Task: estimate the DFT-r2SCAN result for the yttrium scandium tantalum oxide YScTa2O8 [C2, No. 5].
Answer: computed widest DOS gap near the Fermi level EF 4.322 eV and computed highest occupied to lowest unoccupied eigenvalue gap 4.322 eV

Task: estimate the r²SCAN+D4 result for a neutral Cu vacancy in cesium copper cadmium selenide CsCuCdSe2 [C2/m, No. 12] (periodic cell with 30 atoms).
Answer: computed widest DOS gap near the Fermi level EF 2.015 eV and computed highest occupied to lowest unoccupied eigenvalue gap 0.000 eV

Q: What does r²SCANh give for the lanthanum lutetium aluminum oxide LaLuAl2O6 [Imm2, No. 44]?
A: The computed widest DOS gap near the Fermi level EF is 5.833 eV and the computed highest occupied to lowest unoccupied eigenvalue gap is 5.833 eV.

Q: What does DFT-r2SCAN give for Al substituting for Cd (site 5 of 5) in Cd5Zn2S7 [P1] (1 in 10)?
A: The computed widest DOS gap near the Fermi level EF is 1.724 eV and the computed highest occupied to lowest unoccupied eigenvalue gap is 0.000 eV.

Q: What does DFT-HSE06 give for P incorporated on the S sublattice (site 3 of 3) in Y3CuGeS7 [P63, No. 173] (sublattice concentration 1/14)?
A: The computed widest DOS gap near the Fermi level EF is 1.410 eV, the computed highest occupied to lowest unoccupied eigenvalue gap is 0.784 eV, the total magnetization of the cell is 1 Bohr magnetons and the maximum atom-resolved spin moment is 0.295 Bohr magnetons.
When undoped Y3CuGeS7 (hexagonal, P63) is measured, the band gap is 2.12 eV (approximate value).

Q: What does DFT-HSE06 give for a neutral Na vacancy (site 2 of 2) in Na2MnSiO4 [Pc] (32-atom cell)?
A: The computed widest DOS gap near the Fermi level EF is 3.115 eV, the computed highest occupied to lowest unoccupied eigenvalue gap is 0.145 eV, the total magnetization of the cell is 19 Bohr magnetons and the maximum atom-resolved spin moment is 4.205 Bohr magnetons.

Q: What does DFT-PBEsol give for Sc3InS6 [R3]?
A: The computed widest DOS gap near the Fermi level EF is 1.324 eV and the computed highest occupied to lowest unoccupied eigenvalue gap is 1.324 eV.

Task: estimate the DFT-HSE06 result for C incorporated on the Ge sublattice (site 1 of 5) in Ge5Si7 [Pm, No. 6] (sublattice concentration 1/10).
Answer: computed widest DOS gap near the Fermi level EF 0.750 eV and computed highest occupied to lowest unoccupied eigenvalue gap 0.750 eV

Task: estimate the DFT-HSE06 result for Zn incorporated on the In sublattice (site 2 of 2) in scandium indium nitride Sc4In3N7 [Immm, No. 71] (sublattice concentration 1/6).
Answer: computed widest DOS gap near the Fermi level EF 2.584 eV and computed highest occupied to lowest unoccupied eigenvalue gap 0.000 eV

Task: estimate the PBEsol+U result for Ti incorporated on the Cd sublattice in chalcopyrite CdSiP2 (sublattice concentration 1/10) (remark: doubtful).
Answer: computed widest DOS gap near the Fermi level EF 0.772 eV
As measured, undoped CdSiP2 (chalcopyrite, I-42d) has a band gap of 2.2 eV (298 K).

Q: What does r²SCAN+D3(BJ)-ATM give for I incorporated on the Te sublattice (4-fold site) in K6InTe4Cl [P63mc, No. 186] (sublattice concentration 1/8)?
A: The computed widest DOS gap near the Fermi level EF is 1.661 eV and the computed highest occupied to lowest unoccupied eigenvalue gap is 0.438 eV.

Q: What does DFT-HSE06 give for neutral interstitial Li in sodium lithium zirconium oxide Na2Li2ZrO4 [C2/m, No. 12] (periodic cell with 27 atoms)?
A: The computed widest DOS gap near the Fermi level EF is 3.752 eV, the computed highest occupied to lowest unoccupied eigenvalue gap is 0.427 eV, the total magnetization of the cell is 1 Bohr magnetons and the maximum atom-resolved spin moment is 0.046 Bohr magnetons.

Task: estimate the ωB97X result for a neutral O vacancy (site 4 of 4) in CdZn6O7 [Imm2] (28-atom cell).
Answer: computed widest DOS gap near the Fermi level EF 6.484 eV and computed highest occupied to lowest unoccupied eigenvalue gap 6.484 eV

Q: What does LAK give for ilmenite-type CaSnO3?
A: The computed widest DOS gap near the Fermi level EF is 4.044 eV and the computed highest occupied to lowest unoccupied eigenvalue gap is 4.044 eV.
Experimentally, it has a band gap of 4.4 eV (powder, optical absorption).

Q: What does DFT-HSE06 give for SrHOI [C2/m, No. 12]?
A: The computed widest DOS gap near the Fermi level EF is 5.072 eV and the computed highest occupied to lowest unoccupied eigenvalue gap is 5.072 eV.

Task: estimate the DFT-HSE06 result for Ti substituting for Zr in reidite (ZrSiO4) [I41/a] (1 in 4).
Answer: computed widest DOS gap near the Fermi level EF 4.069 eV and computed highest occupied to lowest unoccupied eigenvalue gap 4.069 eV
Measurements on undoped ZrSiO4 (amorphous) find a band gap of 6.0 eV.

Task: estimate the r²SCAN+D3(BJ) result for MgAgAs-type TiPtGe.
Answer: computed widest DOS gap near the Fermi level EF 1.104 eV and computed highest occupied to lowest unoccupied eigenvalue gap 1.104 eV

Task: estimate the GW (G0W0@r²SCAN) result for neutral antisite Al on the In sublattice (site 1 of 2) in indium aluminum nitride In2AlN3 [P63mc, No. 186] (periodic cell with 48 atoms).
Answer: computed widest DOS gap near the Fermi level EF 1.302 eV and computed highest occupied to lowest unoccupied eigenvalue gap 1.302 eV

Task: estimate the BEEF-vdW result for Hg substituting for Na (7-fold site) in Na3VF6 [P21/c] (16.7% Hg).
Answer: computed widest DOS gap near the Fermi level EF 2.568 eV and computed highest occupied to lowest unoccupied eigenvalue gap 0.000 eV

Q: What does OFR2 give for Ca incorporated on the Sr sublattice in BaSr2AlO4F [I4/mcm, No. 140] (sublattice concentration 1/8)?
A: The computed widest DOS gap near the Fermi level EF is 4.643 eV and the computed highest occupied to lowest unoccupied eigenvalue gap is 4.643 eV.

Task: estimate the TM result for a neutral K vacancy in potassium copper hydride KCuH2 [I-42d, No. 122] (periodic cell with 32 atoms).
Answer: computed widest DOS gap near the Fermi level EF 2.256 eV and computed highest occupied to lowest unoccupied eigenvalue gap 0.000 eV

Q: What does B1WC give for the magnesium mercury sulfide Mg2HgS3 [Fdd2, No. 43]?
A: The computed widest DOS gap near the Fermi level EF is 2.728 eV and the computed highest occupied to lowest unoccupied eigenvalue gap is 2.728 eV.

Q: What does DFT-HSE06 give for As incorporated on the S sublattice (site 2 of 2) in Ag2B2S3Se [C2, No. 5] (sublattice concentration 1/12)?
A: The computed widest DOS gap near the Fermi level EF is 1.312 eV, the computed highest occupied to lowest unoccupied eigenvalue gap is 0.773 eV, the total magnetization of the cell is 1 Bohr magnetons and the maximum atom-resolved spin moment is 0.308 Bohr magnetons.

Task: estimate the B1WC result for O incorporated on the F sublattice in Hg3S2F2 [I213, No. 199] (12.5% O substitution).
Answer: computed widest DOS gap near the Fermi level EF 1.323 eV, computed highest occupied to lowest unoccupied eigenvalue gap 0.000 eV, total magnetization of the cell 1 Bohr magnetons and maximum atom-resolved spin moment 0.532 Bohr magnetons